First-principles data

| formula | symmetry | system | method | remark | result | lab value |
|---|---|---|---|---|---|---|
| WCu$_3$O$_6$ | Pa$\bar{3}$, cubic | temperature: 300 | r2SCAN+U | - | four-phonon scattering fraction for heat-carrying modes at 300 K from the Boltzmann transport equation with r2SCAN+U 21.0 %; thermal-conductivity-weighted median phonon mean free path Λ$_{50}$ at 300 K (Boltzmann transport, r2SCAN with Hubbard U) 36.8 nm | - |
| SnO | P2$_1$3, cubic | - | r2SCAN+rVV10 | - | computed energy gap 2.42 eV | SnO (P4/nmm): band gap 0.7 eV (indirect, approximate) |
| ordered CdSe$_{0.25}$S$_{0.75}$ | Pm$\bar{3}$m, cubic | - | HSE06 | - | magnetization M 0.00 μB/atom | - |
| AuBiPb$_2$SrS$_5$ | Cm, monoclinic | - | rev-vdW-DF2 | with spin-orbit coupling | energy above the convex hull of competing phases 52 meV/atom | - |
| Be$_5$CdSe$_6$ | P31m, trigonal | - | HSE06 | - | computed direct gap E$_g$^dir 4.00 eV; computed band gap with SOC 3.71 eV; crystal density 4.68 g/cc; energy above the convex hull of competing phases 41 meV/atom | - |
| TiHgO$_3$ | R$\bar{3}$, rhombohedral | - | MPB, on r2SCAN+rVV10 with the gap of HSE06 | - | min. pitch of two adjacent waveguides operating at 633 nm 743 nm | - |
| BaZrO3 | I4/mcm | - | HSE06 | - | cell volume per atom 14.7 Å^3/atom | BaZrO3 (Pm-3m): volume 14.73 Å³/atom (diffraction) |
| CoCuO$_2$ | R$\bar{3}$m, rhombohedral | temperature: 300 | Boltzmann equation in PET-MAD, on a structure that the potential relaxed and DFT didn't | - | orientationally averaged κ$_{ph}$ at T = 300 K from the BTE with MLIP force constants 103.50 W/m·K; κ$_L$ along the highest-κ$_L$ direction (BTE, MLIP, 300 K) 108.61 W/m·K; smallest eigenvalue of κ$_{lat}$ (ML potential, phonon BTE, T = 300 K) 100.94 W/m·K; lattice thermal conductivity anisotropy ratio κ$_{max}$/κ$_{min}$ at 300 K (BTE, machine-learned potential) 1.08; direction-averaged LTC in the isotopically pure limit at 300 K (MLP-based phonon BTE) 106.11 W/m·K; avg. phonon linewidth/frequency (300 K, BTE, ML potential) 1.36 % | - |
| ScZrNi4B4C2 | P4/mmm | (112) surface, no spin | r2SCAN | - | surface formation energy 1.80 J/m2 | - |
| MoBa$_2$O$_5$(010) surface | P2$_1$2$_1$2$_1$, orthorhombic | - | r2SCAN | - | surface formation energy 0.47 J/m2 | - |
| Sm4Si2O7Se3 | I41/amd | - | r2SCANh | 4f levels left out | computed direct gap E$_g$^dir 3.41 eV; computed band gap with SOC 3.37 eV | - |
| Ba2AgAs | Fm-3m | - | r2SCAN+rVV10 | - | E$_{form}$ -0.87 eV per atom | - |